Calculated properties

## CsZn4(BO3)3 (space group P2/c)
r²SCAN results
theoretical Eg^dir: 3.53 eV

## Al2Si4O10(O2) (space group P-1)
r2SCAN+rVV10 results
theoretical Eg^dir: 3.88 eV

## HfSnO4 (space group I41md)
r²SCAN results
theoretical Eg^dir: 3.02 eV
theoretical fundamental gap including spin–orbit effects: 3.02 eV

## monazite-type CaSeO4 (space group P21/c)
r²SCAN results
theoretical Eg^dir: 4.54 eV

## Ag2CdSiSe2S2 (space group Fmm2)
r²SCAN results
theoretical Eg^dir: 1.13 eV

## LiCaGaN2 (space group P21/c)
r²SCAN results
theoretical Eg^dir: 2.80 eV

## Li3Ga(BO3)2 (space group P-1)
r²SCAN results
theoretical Eg^dir: 5.12 eV

## YMoN3 (space group C2/c)
r²SCAN results
theoretical Eg^dir: 2.52 eV

## rock-salt CdS (space group Fm-3m)
r²SCAN results
theoretical Eg^dir: 2.39 eV
experimental value: CdS (hexagonal, P63mc): band gap = 2.42 eV

## AgBiP2S6 (space group P-1)
r2SCAN+rVV10 results
theoretical Eg^dir: 1.58 eV
theoretical fundamental gap including spin–orbit effects: 1.04 eV
experimental value: band gap = 1.7 eV (powder, 295 K, diffuse reflectance)

## lead tetraborate (space group Pmn21)
r²SCAN results
theoretical Eg^dir: 5.47 eV
theoretical fundamental gap including spin–orbit effects: 4.22 eV

## fresnoite-type (NH4)2V3O8
r2SCAN+U+rVV10 results
theoretical Eg^dir: 1.65 eV

## gadolinium oxyselenide (space group P-3m1)
r²SCAN results
theoretical Eg^dir: 2.56 eV
experimental value: band gap = 3.6 eV (powder)

## RhPS (space group P213)
r²SCAN results
theoretical Eg^dir: 1.93 eV

## Sr2ZnIrO6 (space group I4/m)
r²SCAN results
theoretical Eg^dir: 0.84 eV
theoretical fundamental gap including spin–orbit effects: 0.57 eV

## Hg3Te2Cl2 (space group I213)
r2SCAN+rVV10 results
theoretical Eg^dir: 2.21 eV
theoretical fundamental gap including spin–orbit effects: 2.05 eV
experimental value: smallest direct gap = 2.82 eV (295 K, absorption edge), band gap = 3.0 eV

## caesium manganese bromide (space group P63/mmc)
r2SCAN+U+rVV10 results
theoretical Eg^dir: 4.05 eV

## Be2SnSiAs4 (space group I-4)
r²SCAN results
theoretical Eg^dir: 1.39 eV
theoretical fundamental gap including spin–orbit effects: 0.85 eV

## LiBa2GaS4 (space group P21/m)
r2SCAN+rVV10 results
theoretical Eg^dir: 2.63 eV
experimental value: band gap = 3.54 eV (diffuse reflectance)

## La2GeS5 (space group P21/c)
r²SCAN results
theoretical Eg^dir: 2.53 eV

## LuWO4 (space group I41/a)
r2SCAN+U results
theoretical Eg^dir: 1.70 eV
theoretical fundamental gap including spin–orbit effects: 1.62 eV

## BaSm2PtO5 (space group P4/mbm)
r²SCAN results
remark: 4f levels left out
theoretical Eg^dir: 3.09 eV
theoretical fundamental gap including spin–orbit effects: 2.80 eV
theoretical lowest direct energy gap with spin–orbit effects: 2.94 eV

## Ba2BiSbO6 (space group Fm-3m)
r²SCAN results
theoretical Eg^dir: 3.38 eV
theoretical fundamental gap including spin–orbit effects: 1.94 eV

## GaMoO3 (space group C2/c)
r2SCAN+U results
theoretical Eg^dir: 2.34 eV

## Cs2AgAuCl6 (space group I4/mmm)
r2SCAN+rVV10 results
theoretical Eg^dir: 0.58 eV
theoretical fundamental gap including spin–orbit effects: 0.50 eV

## TaMoO4 (space group Cmmm)
r2SCAN+U results
theoretical Eg^dir: 1.47 eV
theoretical fundamental gap including spin–orbit effects: 1.32 eV

## CaPS4 (space group P-1)
r2SCAN+rVV10 results
theoretical Eg^dir: 2.73 eV

## Ag3HfF7 (space group Cm)
r²SCAN results
theoretical Eg^dir: 2.06 eV
theoretical fundamental gap including spin–orbit effects: 1.95 eV

## Ba5Y8Mn4O21 (space group I4/m)
r2SCAN+U results
theoretical Eg^dir: 2.39 eV

## barium hexafluoroplumbate(IV) (space group R-3)
r²SCAN results
theoretical Eg^dir: 4.09 eV
theoretical fundamental gap including spin–orbit effects: 4.06 eV

## SrLaCuO4 (space group I4mm)
r²SCAN results
theoretical Eg^dir: 0.68 eV

## Y2CSe (space group R-3m)
r²SCAN results
theoretical Eg^dir: 0.49 eV